Simulation summary

## Sr₄P₂ClBr in P2/m
DD-RSH-CAM results
theoretical maximum bandgap in the neighbourhood of the Fermi energy: 2.809 eV
theoretical energy gap between occupied and unoccupied states: 2.809 eV

## BaPdI₄O₁₂ in P1, V_O⁰ defect (site 4 of 12), 36-atom host supercell
HSE12s results
theoretical maximum bandgap in the neighbourhood of the Fermi energy: 3.246 eV
theoretical energy gap between occupied and unoccupied states: 3.246 eV
lab value: undoped BaPdI4O12 (P1): band gap = 1.97 eV (UV-vis diffuse reflectance)

## Ba2VN3 in Cmcm, P substituting for N (6-fold site), 1 in 18
HSE06 results
theoretical maximum bandgap in the neighbourhood of the Fermi energy: 2.073 eV
theoretical energy gap between occupied and unoccupied states: 2.073 eV

## InSbCl6 in P312, neutral Cl vacancy, 24-atom cell
HSE06+D3(BJ) results
remark: doubtful
theoretical maximum bandgap in the neighbourhood of the Fermi energy: 1.296 eV

## Ag₂O₃ (silver(III) oxide) in Fdd2, Sc_Ag defect, substituted fraction x = 1/12
HSE06 results
theoretical maximum bandgap in the neighbourhood of the Fermi energy: 1.649 eV
theoretical energy gap between occupied and unoccupied states: 1.649 eV

## post-titanite CaGe₂O₅, P_O defect (site 4 of 4), substituted fraction x = 1/20
HSE06 results
theoretical maximum bandgap in the neighbourhood of the Fermi energy: 1.784 eV
theoretical energy gap between occupied and unoccupied states: 1.784 eV
total spin magnetic moment of the cell: 1 Bohr magnetons
largest atomic spin magnetic moment: 0.428 Bohr magnetons

## MgHgZn₂Se₄ in I4̄2m
HSE06 results
theoretical maximum bandgap in the neighbourhood of the Fermi energy: 1.942 eV
theoretical energy gap between occupied and unoccupied states: 1.942 eV

## BSe, neutral Se vacancy in a sheet, 36-atom cell
HSEsol results
theoretical maximum bandgap in the neighbourhood of the Fermi energy: 1.014 eV
theoretical energy gap between occupied and unoccupied states: 0.963 eV

## InGa₂Al₃P₆ in P3m1, Ga_P⁰ defect (next to 4 Ga), 48-atom host supercell
LDA results
remark: doubtful
theoretical maximum bandgap in the neighbourhood of the Fermi energy: 0.316 eV

## Cd₂HgS₂Se in I4̄m2
r2SCAN results
theoretical maximum bandgap in the neighbourhood of the Fermi energy: 0.721 eV
theoretical energy gap between occupied and unoccupied states: 0.721 eV

## Ca₂MnSbO₆ in C2/m
r2SCAN results
remark: not the ground state; doubtful
theoretical maximum bandgap in the neighbourhood of the Fermi energy: 0.745 eV
theoretical energy gap between occupied and unoccupied states: 0.745 eV

## Hf₂TiVO₈ in Pmmm
N12-SX results
remark: doubtful
theoretical maximum bandgap in the neighbourhood of the Fermi energy: 2.538 eV

## Cs₂Mn₃Se₄ in Ibam, Mnᵢ⁰ defect, 36-atom host supercell
HISS results
remark: not the ground state
theoretical maximum bandgap in the neighbourhood of the Fermi energy: 1.892 eV
total spin magnetic moment of the cell: 63 Bohr magnetons
largest atomic spin magnetic moment: 4.609 Bohr magnetons

## Sn₅S₆Se₄ in P3m1, V_Sn⁰ defect (site 2 of 5), 45-atom host supercell
N12-SX results
theoretical maximum bandgap in the neighbourhood of the Fermi energy: 0.278 eV
theoretical energy gap between occupied and unoccupied states: 0.278 eV
lab value: undoped SnS1.2Se0.8 (alloy, P-3m1): band gap = 1.71 eV (300 K, piezoreflectance)

## GeSi₅ in P2
HSE06 results
theoretical maximum bandgap in the neighbourhood of the Fermi energy: 1.030 eV
theoretical energy gap between occupied and unoccupied states: 1.030 eV

## CdHgSe2 in P3m1, neutral Cd-on-Hg antisite (site 2 of 3), 36-atom cell
HSE06 results
theoretical maximum bandgap in the neighbourhood of the Fermi energy: 0.593 eV
theoretical energy gap between occupied and unoccupied states: 0.593 eV

## MgCdZn₄O₆ in Pm, Li_Mg defect, substituted fraction x = 1/4
r2SCAN results
theoretical maximum bandgap in the neighbourhood of the Fermi energy: 1.278 eV
theoretical energy gap between occupied and unoccupied states: 0.000 eV

## LaBrI2, sheet
r2SCAN results
theoretical maximum bandgap in the neighbourhood of the Fermi energy: 2.900 eV
theoretical energy gap between occupied and unoccupied states: 2.900 eV

## powellite (calcium molybdate), Pt_Mo defect, substituted fraction x = 1/4
optPBE-vdW results
theoretical maximum bandgap in the neighbourhood of the Fermi energy: 0.732 eV
theoretical energy gap between occupied and unoccupied states: 0.164 eV
lab value: undoped CaMoO4 (tetragonal scheelite, I41/a): band gap = 4.5 eV (single crystal, optical absorption)

## Ta₃O₇F in Cmmm, S_O defect (site 3 of 3), with 7.14% sulfur
optB88-vdW results
theoretical maximum bandgap in the neighbourhood of the Fermi energy: 1.666 eV
theoretical energy gap between occupied and unoccupied states: 1.666 eV

## K4CdBi2 in R-3m
HSE06 results
theoretical maximum bandgap in the neighbourhood of the Fermi energy: 0.911 eV
theoretical energy gap between occupied and unoccupied states: 0.911 eV

## B-vanadium pentoxide, Pt_V defect, with 12.5% platinum
DD-PBE0 results
theoretical maximum bandgap in the neighbourhood of the Fermi energy: 1.220 eV
theoretical energy gap between occupied and unoccupied states: 0.786 eV
total spin magnetic moment of the cell: 1 Bohr magnetons
largest atomic spin magnetic moment: 0.295 Bohr magnetons
lab value: V2O5 (Pmmn): band gap = 2.17 eV (n-type, bulk oxide)

## MgAl2O4 in Cmcm, Ga substituting for Al, 1 in 20
GW (G₀W₀@r2SCAN) results
theoretical maximum bandgap in the neighbourhood of the Fermi energy: 8.020 eV
theoretical energy gap between occupied and unoccupied states: 8.020 eV

## CoCl₃ (cobalt(III) chloride), Cl_Co⁰ defect in a sheet, 32-atom host supercell
HSE06 results
theoretical maximum bandgap in the neighbourhood of the Fermi energy: 1.580 eV
theoretical energy gap between occupied and unoccupied states: 1.369 eV
total spin magnetic moment of the cell: 2 Bohr magnetons
largest atomic spin magnetic moment: 0.438 Bohr magnetons

## SnSi7C8 in Pmm2, Ge substituting for Si (site 5 of 5), 14.3% Ge
HISS+SOC results
theoretical maximum bandgap in the neighbourhood of the Fermi energy: 2.402 eV
theoretical energy gap between occupied and unoccupied states: 2.402 eV

## MnSb₄Se₇ in C2/m, Oᵢ⁰ defect, 36-atom host supercell
HSEsol results
remark: not the ground state; doubtful
theoretical maximum bandgap in the neighbourhood of the Fermi energy: 0.802 eV
total spin magnetic moment of the cell: 13 Bohr magnetons

## wurtz-stannite Cu₂HgSiSe₄
HISS results
theoretical maximum bandgap in the neighbourhood of the Fermi energy: 1.466 eV
theoretical energy gap between occupied and unoccupied states: 1.466 eV

## zinc blende gallium phosphide, Ta_Ga defect, substituted fraction x = 1/16
PBEsol results
theoretical maximum bandgap in the neighbourhood of the Fermi energy: 0.740 eV
theoretical energy gap between occupied and unoccupied states: 0.116 eV
lab value: undoped GaP (zinc-blende, F-43m): band gap = 2.3 eV (indirect)

## SiS₂ (silicon disulfide), Ga_Si defect in a sheet, with 4.17% gallium
HISS results
theoretical maximum bandgap in the neighbourhood of the Fermi energy: 2.291 eV
total spin magnetic moment of the cell: 1 Bohr magnetons
largest atomic spin magnetic moment: 0.183 Bohr magnetons

## Al2Se2Te in I41md, S substituting for Te, 1 in 8
HSE06 results
theoretical maximum bandgap in the neighbourhood of the Fermi energy: 3.303 eV
theoretical energy gap between occupied and unoccupied states: 3.303 eV

## hexagonal InGaO₃ in P6₃/mmc
DD-r2SCANH results
theoretical maximum bandgap in the neighbourhood of the Fermi energy: 4.361 eV
theoretical energy gap between occupied and unoccupied states: 4.361 eV
lab value: InGaO3 (β-Ga2O3 type, C2/m): band gap = 3.3 eV (approximate)

## In₅Ga₃Te₂Se₆ in P1, Sn_In defect (site 1 of 5), substituted fraction x = 1/10
HSE06+D3(BJ) results
theoretical maximum bandgap in the neighbourhood of the Fermi energy: 0.669 eV
theoretical energy gap between occupied and unoccupied states: 0.000 eV